{"compound": "A-type lanthanum(III) oxide", "system": "(0001) surface, 18.1 Å thick layer", "method": "DFT (LDA)", "γ_surf [J m⁻²]": 1.0}
{"compound": "Hf3Ti3O", "space_group": "Cm", "system": "Zr substituting for Hf (site 2 of 2), 8.33% Zr", "method": "DFT (PBE)", "a-axis lattice constant [Å]": 5.406, "cell parameter along the b axis [Å]": 9.226, "lattice constant c [Å]": 4.930, "mean dopant–nearest-neighbour distance [Å]": 2.276, "ΔV/V (per-atom volumes) [%]": 0.203}
{"compound": "cadmium zinc sulfide CdZn4S5", "space_group": "Cm", "system": "neutral zinc vacancy (site 1 of 4), 30-atom supercell, elemental reference states", "method": "vdW-DF-cx", "remark": "doubtful: it includes the strain energy of another functional's geometry", "ΔE_f [eV]": 4.0}
{"compound": "Ga2AlSbAs2", "space_group": "Imm2", "system": "(100) surface, 8.3 Å thick layer", "method": "hybrid DFT (HSE06)", "ionization potential [eV]": 5.2}
{"compound": "Co5Pd2 intermetallic", "space_group": "R-3m", "system": "substitutional nickel impurity at the cobalt site (site 1 of 3), 5% Ni-doped", "method": "DFT (PBE)", "N(E) within ~0.4 eV of E_F [states/eV per atom]": 1.082, "degree of spin polarisation around E_F [%]": -68.51, "total magnetization of the cell [μB]": 36.19, "maximum spin magnetic moment on a single atom [μB]": 1.858}
{"compound": "monoclinic cobalt monogermanide", "space_group": "C2/m", "system": "(100) surface, 11.4 Å thick layer", "method": "DFT (PBEsol)", "E_vac − E_F [eV]": 4.6}
{"compound": "Al3PAs2", "space_group": "P3m1", "system": "(11-20) surface, 9.9 Å thick layer", "method": "PBE+D3", "computed VBM–CBM gap [eV]": 0.8}
{"compound": "chalcopyrite silver gallium diselenide", "method": "PET-MAD-S 1.6+D3(BJ) (machine-learned potential)", "atomic volume [Å³/atom]": 24, "observed": "volume = 24.42 Å³/atom (diffraction)"}
{"compound": "iron palladium", "space_group": "P63/mmc", "system": "(10-10) surface, 4.6 Å thick layer", "method": "DFT (PBE)", "net magnetization [Bohr magnetons per atom]": 1.7}
{"compound": "Fe3Cu", "space_group": "Pm-3m", "method": "PET-OMat-S (machine-learned potential)", "atomic volume [Å³/atom]": 12}
{"compound": "Zn2SeTe", "space_group": "P3m1", "method": "Stillinger-Weber (force field)", "atomic volume [Å³/atom]": 26}
{"compound": "CuPt-ordered Ga2AsSb", "space_group": "R3m", "system": "(11-20) surface, 4.2 Å thick layer", "method": "DFT (PBEsol)", "ionization potential [eV]": 5.1}
{"compound": "L11 PtPd", "space_group": "R-3m", "system": "(11-20) surface, 6.9 Å film", "method": "DFT (PBE)", "N(E) within ~0.2 eV of E_F [states/eV per atom]": 1.768}
{"compound": "CoNi4Cu", "space_group": "Cm", "method": "MACE-MPA-0 (machine-learned potential)", "polycrystalline transverse sound velocity [km s⁻¹]": 3.035, "Debye characteristic temperature from elastic data [K]": 453.3}
{"compound": "Janus SnSSe", "space_group": "P3m1", "system": "P substituting for S, 1 in 9", "method": "PBEsol+D3(BJ)", "remark": "doubtful: it includes the strain energy of another functional's geometry", "energy of substitution [eV]": 1.7}
{"compound": "2-manganese tetraphosphide", "system": "(010) surface, 10.8 Å thick layer", "method": "PBE+U", "remark": "doubtful: it includes the strain energy of another functional's geometry", "γ_surf [J m⁻²]": 1.0}
{"compound": "strontium calcium nickel arsenide SrCaNi4As4", "space_group": "C2/m", "system": "(010) surface, 8.2 Å thick layer", "method": "WC", "E_vac − E_F [eV]": 3.7}
{"compound": "indium gallium nitride InGaN2", "space_group": "R-3m", "system": "(010) surface, 4.8 Å thick layer", "method": "MACE-MPA-0 (machine-learned potential)", "γ_surf [J m⁻²]": 1.4}
{"compound": "HfZrV2S8", "system": "sheet", "method": "r²SCAN+rVV10", "E_vac − E_F [eV]": 6.2}
{"compound": "Al6SbP2As3", "space_group": "P31m", "method": "GW (G0W0 from PBE)", "computed VBM–CBM gap [eV]": 2.3}
{"compound": "rock-salt BaTe", "space_group": "Fm-3m", "system": "neutral Te vacancy, 32-atom cell", "method": "DFT (PBE)", "avg. 1NN radial relaxation around the defect (+ outward, − inward) [Å]": 0.065, "max. displacement of host atoms [Å]": 0.065}
{"compound": "tantalum tungsten carbide Ta3WC4", "space_group": "Pm-3m", "method": "DFT (PBEsol)", "formation enthalpy [eV atom⁻¹]": -0.5}
{"compound": "Cu2O", "space_group": "Pn-3m", "system": "(111) surface, 4.9 Å film", "method": "vdW-DF-C09", "remark": "doubtful: it includes the strain energy of another functional's geometry", "γ_surf [J m⁻²]": 1.2}
{"compound": "indium aluminum gallium nitride In3Al2GaN6", "space_group": "C2/m", "method": "DFT (r2SCAN)", "K_0 [GPa]": 219}